Computed values

Calculations on Ba2PbZrO6 (No. 125) with HSE yield a calculated lowest direct bandgap of 1.38 eV and a calculated band gap including spin-orbit coupling of 1.36 eV.
Calculations on PaHfTc2 (No. 225) with PBEsol, at 300 K with vibrations yield an atomic volume at room temperature with phonon contributions (PBEsol) of 18.30 Å^3/atom.
Calculations on LaCeTaO6 (No. 150) with r²SCAN yield a magnetization M of 0.00 μ_B/atom.
With r²SCAN+rVV10, we obtain for LaBrCl (No. 129) a density of 5.25 g/cc, a decomposition energy ΔE_d (compound minus competing phases) of 39 meV/atom, an energy of cohesion of 4.63 eV per atom and a density of states at the Fermi level of 0.31 per eV per atom.
With r²SCAN, we obtain for LiCu2Zn2Ga (No. 164) a density of 7.24 g/cc, a decomposition energy ΔE_d (compound minus competing phases) of 39 meV/atom, an energy of cohesion of 2.68 eV per atom and a density of states at the Fermi level of 0.20 per eV per atom.
Calculations on SrHgTi2O6 (No. 137) with r²SCAN with independent particles and HSE06's gap, where absorption reaches 1 per μm yield a photon energy at α = 1 × 10⁴ cm⁻¹ of 3.22 eV.
With r²SCAN+rVV10, we obtain for Sr2AsI (No. 166) a formation enthalpy of -1.71 eV per atom.
Calculations on LaSbTe (No. 129) with r²SCAN+rVV10 yield a cell volume per atom of 31.1 Å^3/atom.
Experimentally, CdS (greenockite, P63mc) has a formation enthalpy of -161.9 kJ/mol (298.15 K). With HSE06+D3, we obtain for cadmium sulfide (No. 156) a formation enthalpy of -0.68 eV per atom.
With r²SCAN, static, by perturbation theory, we obtain for PbHB2O4F (No. 1) a powder-averaged static SHG coefficient of 3.10 pm/V and a largest zero-frequency second-harmonic coefficient d for co-polarized fields of 6.13 pm/V.
With r²SCAN, we obtain for YbAg5 (No. 186) a bulk elastic modulus of 83 GPa.
Measurements on Sb4O6 (senarmontite, cubic, Fd-3m) find a formation enthalpy of -336.8 kcal/mol (298 K). With r²SCAN+rVV10, we obtain for antimony trioxide (No. 4) a formation enthalpy of -1.43 eV per atom.
Calculations on Rh6PbAs4 (No. 187) with r²SCAN yield a magnetization M of 0.00 μ_B/atom.
As measured, MgCl2 (chloromagnesite) has a refractive index of 1.675 (at 589 nm, single value). With an independent-particle absorption spectrum (r²SCAN+rVV10, shifted to HSE06's gap), we obtain for magnesium chloride (No. 62) (gap: HSE06, wavelength: 589, thickness: 500) a calculated absorption onset offset E_onset − E_g of 0.11 eV, a spread in the absorption edge across light polarizations of 0.36 eV, an optical absorption coefficient α at 589 nm of 0.00 per μm, a theoretical maximum solar cell efficiency for a film 500 nm thick of 0.0 %, a refractive index n (λ = 589 nm) of 1.74 and a birefringence at 589 nm of 0.019.
With r²SCAN+rVV10, we obtain for BaGeP2Se6 (No. 4) a cell volume per atom of 27.2 Å^3/atom.
Calculations on ZrSiTe (P4/nmm) with phonons alone in r²SCAN, at 300 K yield an electron λ_mfp(300 K) of 15.0 nm.
With HSE, we obtain for Cd2ScSbO6 (No. 146) a formation enthalpy of -1.90 eV per atom.
With G₀W₀@r²SCAN (with r²SCAN's spin-orbit coupling added), we obtain for mercury(II) metavanadate (No. 12) a calculated smallest direct gap from G0W0 with spin-orbit coupling of 3.56 eV and a calculated ΔE_g (direct minus fundamental, SOC-corrected G0W0) of 0.20 eV.
With r²SCAN, we obtain for SmThN2Br (P2/m) (remark: 4f moments left out) a magnetization M of 0.00 μ_B/atom.
With r²SCAN, we obtain for FeSbSe (No. 14) (remark: without LO-TO splitting) a highest optical phonon frequency at Γ of 321 1/cm.
With a calculation of effective masses (r²SCAN on HSE06's structure, without spin-orbit coupling), we obtain for Li2MgZnSb2 (No. 26) a smallest principal effective mass of holes of 0.10 m_0, a maximum eigenvalue of the hole effective-mass tensor of 1.12 m_0, an energy separation to the next band at the valence band maximum of 0.31 eV, a minimum interband spacing to the next-higher band over near-edge electron states of 0.17 eV, a minimum splitting between the top two valence bands near the VBM of 0.23 eV and a r2SCAN mean effective mass m* of the heavier carrier type of 0.25 m_0.
In experiments on GeF2 (P212121), the volume is 16.73 Å³/atom (diffraction). Calculations on germanium difluoride (No. 164) with rev-vdW-DF2 yield a cell volume per atom of 15.4 Å^3/atom.
Calculations on alpha-hafnium nitride iodide with r²SCAN+rVV10 yield a cell volume per atom of 23.7 Å^3/atom.
Calculations on gallium(III) telluride (No. 44) with r²SCAN+rVV10 yield a magnetization M of 0.00 μ_B/atom.
Measurements on WSi2 (I4/mmm) find a resistivity of 12.5 μΩ cm (293 K). Calculations on tetragonal tungsten disilicide (No. 139) with GGA-PBEsol yield an intrinsic resistivity at 300 K of 10.7 μΩ-cm.
Calculations on Li3Ca2SbO6 (No. 12) with r²SCAN+rVV10 yield a formation enthalpy of -2.44 eV per atom.
With r²SCAN, we obtain for K2HfAs6O12 (No. 14) a magnetization M of 0.00 μ_B/atom.
Calculations on Sr2TaO3N (Immm) with r²SCAN yield a m_e* of 0.30 m_0.
With r²SCAN, we obtain for KAlS2 (No. 122) a cell volume per atom of 25.0 Å^3/atom.
Calculations on GaBH4 (No. 160) with r²SCAN yield a cell volume per atom of 10.7 Å^3/atom.
Calculations on Li2PdSb (No. 216) with phonons alone in r²SCAN, at 300 K yield a r2SCAN electron mean free path at room temperature of 8.8 nm.
With GGA-PBEsol, we obtain for Ba2GaSi3 (No. 187) a magnetization M of 0.00 μ_B/atom.